Simulation summary

According to r2SCAN+U+V, rhombohedral Co1 Mn1 S2 (R3m) (element: Co) has a mean Hubbard parameter U from r2SCAN linear-response calculations of 5.96 eV and an average intersite interaction V with the ligands from r2SCAN linear-response theory of 0.34 eV. At the DFT-HSE06 level, trigonal Bi1 Ca1 Na1 O3 (P31) shows a calculated smallest valence-to-conduction band separation at the same k-point of 3.50 eV. At the PBEsol+DMFT at 600 K, paramagnetic level, Mn4B6O13 (I-43m) (double counting: following, kelvin: 600) shows a DMFT band gap in the paramagnetic phase of 4.8 eV, a largest long-lived local moment of the paramagnet along a single axis from dynamical mean-field theory of 4.8 μB and a largest DMFT instantaneous on-site magnetic moment (z component) of 4.86 μB. At the r2SCAN+U level, monoclinic Fe1 Li1 Mn1 O3 (Cc) shows a net spin moment of 0.00 μB per atom. According to a test of r2SCAN+U's magnetic order (no splitting calculated), NaCoF3 (P21/c) has a mean altermagnetic spin-splitting energy calculated with the HSE06 hybrid functional of 0.000 eV. According to r2SCAN+U, corundum-type dititanium trioxide (no spin) has a V/N of 10.4 Å³ per atom. Experimentally, Ti2O3 (R-3c) has a volume of 10.53 Å³/atom (diffraction). At the DFT-HSE06 level, tetragonal N2 Sr1 Ti1 (P4/nmm) shows a formation energy from the elements of -1.46 eV atom⁻¹. According to DFT-PBE, scheelite rubidium metaperiodate has a formation energy from the elements of -0.68 eV atom⁻¹. At the r2SCAN+U level, rhombohedral Fe2 O6 Sc1 V1 (R3) shows a crystallographic density D_x of 4.74 g/cm^3. According to DFT-r2SCAN, tetragonal Al2 Co1 Fe2 Mn2 (I4/mmm) has a crystallographic density D_x of 6.18 g/cm^3, an E_coh per atom of 4.13 eV atom⁻¹ and a DOS at the Fermi level of 0.54 per eV per atom. At the DFT-r2SCAN level, orthorhombic Au1 Ni1 Y2 (Amm2) shows a formation energy from the elements of -0.64 eV atom⁻¹. At the DFT-r2SCAN level, hexagonal Ga2 Ge4 La3 Rh9 (P-62m) shows a V/N of 17.5 Å³ per atom.